Computed values

formula, symmetry, theory, result, expt.
SrCuSF, P4/nmm, r2SCAN+rVV10, volume 16.5 Å3/atom, volume 16.94 Å³/atom (diffraction)
iron(II) fluoride (FeF2), P2/m, r2SCAN+U+rVV10, magnetization M 0.67 μB/atom, "FeF2 (amorphous): saturation moment per atom 1.3 μB (film, approximate; saturated at high field, below 21 K, magnetization)"
Ca2CoFeO6, P-1, r2SCAN+U, "largest local moment 3.12 μ_B; spontaneous magnetization 0.77 T; magnitude of the spin polarisation P at the Fermi energy 100 %; lowest energy among non-FM spin configurations, referenced to FM 44 meV per magnetic atom", -
B2 rubidium chloride, -, DFT-HSE06, volume 31.3 Å3/atom, RbCl (Fm-3m): volume 35.63 Å³/atom (diffraction)